First-principles data

We ran PBE on the (100) surface of LaCeO2Te [I4mm] (4.1 Å film) and found that its density of states within about 0.2 eV of the Fermi energy is 1.973 states/eV per atom, its spin polarization near the Fermi level is 99.94 % and its max. atomic spin moment ms is 0.898 μB.
When a neutral N vacancy (next to 3 Ge) in Ge3Si3N8 [R3] (28-atom cell) is calculated with PBE, the calculated widest band gap in the vicinity of the Fermi level is 1.507 eV and the calculated energy separation between the highest filled and lowest empty states is 0.000 eV.
We ran PBE on a (100)-oriented surface of D022 TiAl3 [#139] (5.8 Å slab) and found that its E_surf is 1.80 J/m².
We ran PET-OMat-S (machine-learned potential) on SnSi4C3Ge2 [#119] (remark: without LO-TO splitting) and found that its highest Γ-point phonon frequency is 618 cm^-1.
When PbSiGe2 [#160] is calculated with PBE, the wavenumber of the lowest-lying optical phonon at the Brillouin zone centre (negative if imaginary) is 43.77 cm^-1.
When a (100)-oriented surface of rutile TiO2 (9.2 Å slab) is calculated with r2SCAN, the electron affinity is 5.26 eV. In the lab, TiO2 (rutile, P42/mnm) shows an electron affinity of 4 eV (single crystal, derived from Au barrier height, assuming effective mass 9 m0, Au Schottky barrier).
We ran LDA on CdCuSeSO8 [Cm] and found that its magnetic moment per atom is 0.08 μB per atom.
We ran PBE on a (0001)-oriented surface of hcp Cu [#194] (10.6 Å slab) and found that its E_surf is 1.25 J/m². In experiments on Cu (fcc, Fm-3m), the mean surface energy is 1.7 J/m².
We ran PET-OMat-S (machine-learned potential) on a Sn_Ge⁰ center (site 2 of 2) in ordered Sn1.5GeSi0.5N4 [#6] (28-site supercell, all Δμ = 0 relative to the elemental phases) and found that its defect formation energy is 1.19 eV.
When V2RuIrO8 [#10] is calculated with BLYP, the density of states within about 0.4 eV of the Fermi energy is 0.603 states/eV per atom and the spin polarization near the Fermi level is 3.51 %.
When PbSb2O6-type SrSb2O6 [P-31m] is calculated with WC, the enthalpy of formation is -1.91 eV/atom.
We ran PBE0@PBE on YNbO4 [#13] and found that its calculated bandgap is 6.14 eV. Measurements on YNbO4 (C2/c) find a band gap of 4.1 eV (powder, absorption edge and luminescence excitation).
We ran r2SCAN on ordered In0.5Ga0.5S [#31] and found that its calculated bandgap is 2.26 eV.
When a sheet of BiSb3Se3Te3 [Cm] (2 layers) is calculated with PET-OMAD-S+D3(BJ) (machine-learned potential), the cleaving energy is 0.72 J/m².
When a (010)-oriented surface of B27-TiB (7.6 Å slab) is calculated with PBE, the density of states within about 0.2 eV of the Fermi energy is 0.627 states/eV per atom.
We ran PBE+D3(BJ) on Se [#152] and found that its calculated widest band gap in the vicinity of the Fermi level is 0.455 eV and its calculated energy separation between the highest filled and lowest empty states is 0.455 eV. When Se (P3121) is measured, the band gap is 1.8 eV (hexagonal selenium, quoted experimental value).
When a Sb_Se center in MoSSe [#187] (+2% biaxial strain in the (0001) plane, 1/8 doping) is calculated with rev-vdW-DF2 (remark: doubtful: the moment doesn't fit the electron count, so bands are partly filled on this k-mesh), the total spin moment ms of the cell is 0.688 μB and the max. atomic spin moment ms is 0.094 μB.
We ran r2SCAN+D3(BJ)-ATM on ThGe2 [#65] (remark: doubtful: it includes the strain energy of another functional's geometry) and found that its enthalpy of formation is -0.69 eV/atom.
When a (100)-oriented surface of ordered AlP0.6As0.4 [#44] (5.9 Å slab) is calculated with PBE, the electron affinity is 5.10 eV.
We ran rev-vdW-DF2 on Bi substituting for Te in rock-salt PbTe [Fm-3m] (1 in 16) (remark: doubtful) and found that its substitutional energy is 1.49 eV.
When a (10-10)-oriented surface of PbCdTe2 [#166] (7.8 Å slab) is calculated with HSE06, the electron affinity is 3.94 eV.
When a (11-20)-oriented surface of TiSi3C4 [#156] (6.3 Å slab) is calculated with HSE06, the VBM depth below vacuum is 5.37 eV.
When a Sb_Se center (next to 1 Mo and 2 Re) in ReMoS2Se2 [#12] (doped with 12.5% antimony) is calculated with PBE+D3(BJ), the density of states within about 0.4 eV of the Fermi energy is 0.340 states/eV per atom.
When a N_O center (next to 2 Hf) in Ba3Hf2SnO9 [#164] (1 in every 18 substituted) is calculated with PBEsol, the lattice parameter a is 5.873 Å, the unit cell dimension c is 7.213 Å, the ⟨dNN⟩ (dopant site, 2-fold coordination) is 2.143 Å and the ΔV/V (per-atom volumes) is 0.650 %.